Calculated properties

AgIn₃Sb₂Te₂ [P4̄m2, tetragonal], +2% biaxial strain in the (001) plane; PET-OMAD-S+D3(BJ) (machine-learned potential) (remark: without LO-TO splitting); top optical phonon 183 cm-1
Cu₂CdSiSSe₃ [Cm, monoclinic], -0.8% uniaxial strain along [100]; PBE0; calculated band gap 2.38 eV
HfNb₃P₂ [I4mm, tetragonal]; TM (remark: doubtful: it includes the strain energy of another functional's geometry); energy of formation -0.88 eV/atom
In₂Ga₂N₃As [Pmm2, orthorhombic]; LAK; density of states within about 0.2 eV of the Fermi level 0.085 states/eV per atom
BaCuP [P6₃/mmc, hexagonal]; HSEsol; lowest optical phonon at the zone centre (negative if imaginary) 73.60 cm⁻¹
K2BaTa2O7 [I4/mmm]; r2SCAN+D3(BJ); lowest optical phonon at the zone centre (negative if imaginary) 70.47 cm⁻¹; mean electronic relative permittivity 3.952; long-wavelength refractive index (mean over directions) 1.988; birefringence (extraordinary less ordinary index) -0.131
Pt₅CdP [P4/mmm, tetragonal]; DFT-PBEsol; volume 15.4 Å³/atom
Ga₃AlN₂Sb₂ [Pmm2, orthorhombic]; DFT-PBEsol; volume 18.4 Å³/atom
VZnAl₂ [I4̄m2, tetragonal]; WC (remark: without LO-TO splitting); top optical phonon 374 cm-1
Nb₂InB₂ [Cmmm, orthorhombic]; DFT-r2SCAN; phonon-limited resistivity at 300 K 33.0 μΩ cm
Mg2Si2P3Sb [C2]; DFT-PBEsol; transverse speed of sound in a polycrystal 3.039 km/s; elastic Debye temperature 358.2 K
K₂H₂Te [C2/c, monoclinic]; PBEsol+SOC; volume 26.5 Å³/atom
CoGaSn [F-43m]; DFT-PBEsol; volume 16.7 Å³/atom
NbGa₃ [I4/mmm, tetragonal], +0.8% uniaxial strain along [001]; PET-OMat-S (machine-learned potential); volume 16.2 Å³/atom; vs experimental value: unstrained NbGa3 (I4/mmm): volume 15.65 Å³/atom (293 K, diffraction)
ZrAuAl [P6₃mc, hexagonal], on the lattice of ZrAuGa; DFT-PBEsol; resistivity from phonons at 300 K (in the basal plane) 34.44 μΩ cm; resistivity from phonons at 300 K (along c) 65.67 μΩ cm; electron-phonon coupling constant λ 0.209; electrons' mean free path at 300 K 12.22 nm
In₇Pb₂ [P3̄1m, trigonal]; DFT-PBEsol (remark: without LO-TO splitting); top optical phonon 108 cm-1